PET-MAD-S 1.6 (machine-learned potential) gives Ta3WC4 (C2/m) (C2/m-type order, 46% pairs of dissimilar atoms) a ΔH_f of -0.49 eV/atom. DFT (LDA) gives Zn3InAlO6 (R3m) (remark: doubtful: it includes the strain energy of another functional's geometry) a ΔH_f of -1.83 eV/atom. DFT (LDA) predicts that Ti4Co7Ge6 (Im-3m) has a mean atomic volume of 12.3 Å³/atom. PBE+U predicts that EuCu10P4 (C2/m) has a maximum local spin moment of 6.710 Bohr magnetons. DFT-PBE predicts that cubic diamond (C) has a calculated lowest direct bandgap of 5.582 eV. In experiments on C (Fd-3m), the smallest direct gap is 7.3 eV (ultraviolet reflectance with Kramers-Kronig analysis). DFT-PBE predicts that GaAlO3 (R3c) (+2.4% biaxial strain parallel to (0001), zero out-of-plane strain) has a calculated bandgap energy of 3.45 eV. Measurements on GaAlO3 (alloy, R-3c) find a band gap of 6.45 eV (film, XPS energy-loss onset). vdW-DF-cx gives CsF (Pm-3m) (on the lattice of TlF) (remark: without LO-TO splitting) a highest optical phonon frequency at Γ of 208 cm⁻¹. Experimentally, CsF (Fm-3m) has a highest zone-centre phonon of 127 cm⁻¹ (film, far-infrared transmission). DFT-r2SCAN predicts that KLuS2 (R-3m) (under biaxial strain of +1.5% in the (10-10) plane) (remark: without LO-TO splitting) has a highest optical phonon frequency at Γ of 282 cm⁻¹. In the lab, unstrained KLuS2 (R-3m) shows a highest zone-centre phonon of 287 cm⁻¹ (single crystal, 300 K, Raman). DFT-PBE gives In2GaSb3 (I-4m2) (remark: doubtful) a C44 of 26.64 GPa, a ν (Hill average) of 0.277, a Vickers hardness (empirical model) of 3.074 GPa, an aggregate compressional wave velocity V_P of 3.509 km s⁻¹, an aggregate shear-wave velocity V_S of 1.949 km s⁻¹ and an elastic Debye temperature θ_D of 198.9 K. MACE-MPA-0 (machine-learned potential) gives hawleyite (CdS) a mean atomic volume of 26.3 Å³/atom. As measured, CdS (F-43m) has a volume of 24.81 Å³/atom (diffraction). PET-OMat-S (machine-learned potential) gives TiSiO4 (I-4) (under biaxial strain of -0.5% in the (110) plane) a mean atomic volume of 20.9 Å³/atom. DFT-r2SCAN predicts that ordered Mg0.25Zn0.75O (Cc) (under biaxial strain of -3% in the (001) plane) has a distance from O to its farthest first-shell neighbor of 1.984 Å and a strain perpendicular to the (001) plane of 3.379 %. DFT-PBE gives HfTi2SiO8 (C2/m) a ΔH_f of -3.00 eV/atom. PET-MAD-S 1.6 (machine-learned potential) predicts that K2TaVO6 (P4/mmm) has a C44 of 112.9 GPa, a ν (Hill average) of 0.218, an aggregate compressional wave velocity V_P of 7.961 km s⁻¹, an aggregate shear-wave velocity V_S of 4.779 km s⁻¹ and an elastic Debye temperature θ_D of 689.5 K. PET-OMAD-S (machine-learned potential) predicts that Pb2SnTiO6 (P21/c) (under biaxial strain of -1.5% in the (001) plane) has a mean atomic volume of 12.5 Å³/atom. DFT-r2SCAN predicts that IrCo3 (Pm-3m) (remark: doubtful) has an average electron speed at the Fermi level of 4.093 10⁵ m/s. Stillinger-Weber (force field) gives ordered Cd0.25Zn0.75S0.875Se0.125 (Cm) a wavenumber of the lowest-lying optical phonon at the Brillouin zone centre (negative if imaginary) of 58.77 cm⁻¹. rev-vdW-DF2 gives ordered Ge0.5Sn0.5PbC (P3m1) a ρ of 7.790 g/cm3, a ⟨d_NN⟩ of 2.330 Å, an a of 3.946 Å, a cell parameter along the c axis of 9.956 Å and a first-shell ⟨d⟩ at the Pb site of 2.380 Å. DFT-PBEsol predicts that HfZrMoN3 (P3m1) has a calculated bandgap energy of 0.00 eV. DFT-PBEsol gives Ba2ZrTiO6 (P4/mmm) (at 4 GPa) a volume change of -2.199 %. WC gives VPt2Si3 (Pmc21) (under biaxial strain of +2.4% in the (001) plane) a N(E) within ~0.4 eV of E_F of 0.389 states/eV per atom. PET-OMat-S (machine-learned potential) predicts that ZrMoN2 (P-3m1) has a mean atomic volume of 11.2 Å³/atom. PBE0 gives Mg4ZnCdO6 (Pm) (under biaxial strain of +0.5% in the (001) plane) a calculated lowest direct bandgap of 4.853 eV. PBE+D3(BJ) gives CuBiBr2I2 (P2/m) (at 1.5 GPa) an a of 6.295 Å, a lattice parameter b of 4.020 Å, a cell parameter along the c axis of 7.098 Å, a ρ of 6.350 g/cm3, a ⟨d_NN⟩ of 2.821 Å and a shortest bond length from I to its first coordination sphere of 2.757 Å. DFT-PBEsol predicts that HfCoIr2Si4 (Pm) (under biaxial strain of -3% in the (001) plane) has a distance from Co to its farthest first-shell neighbor of 2.362 Å and a strain perpendicular to the (001) plane of 3.348 %. PET-OMat-S (machine-learned potential) predicts that LaVZn2 (P4/mmm) (remark: not the ground state) has a C44 of 41.02 GPa and a ν (Hill average) of 0.327. DFT-PBE predicts that CoNi3AgCd3 (P4mm) has a mean atomic volume of 15.5 Å³/atom. DFT-PBE predicts that rutile VO2 (P42/mnm) (under biaxial strain of -2.4% in the (001) plane) has a mean atomic volume of 9.7 Å³/atom. In experiments on unstrained VO2 (P42/mnm), the volume is 9.77 Å³/atom (diffraction). vdW-DF-C09 predicts that Sr2TiSnO6 (Fm-3m) has a mean atomic volume of 12.8 Å³/atom. GFN1-xTB (tight binding) predicts that ordered Sn0.375Ge0.375Si0.25 (P3m1) has a mean atomic volume of 26.6 Å³/atom. DFT-PBEsol gives ordered MnTe0.75Se0.25 (Pm-3m) (remark: not the ground state) a ρ of 6.665 g/cm3, a ⟨d_NN⟩ of 2.769 Å, an a of 5.537 Å and an average Mn-site bond length (6 nearest neighbors) of 2.769 Å. DFT (LDA) predicts that B2 TmMg (Pm-3m) (remark: without LO-TO splitting) has a highest optical phonon frequency at Γ of 211 cm⁻¹.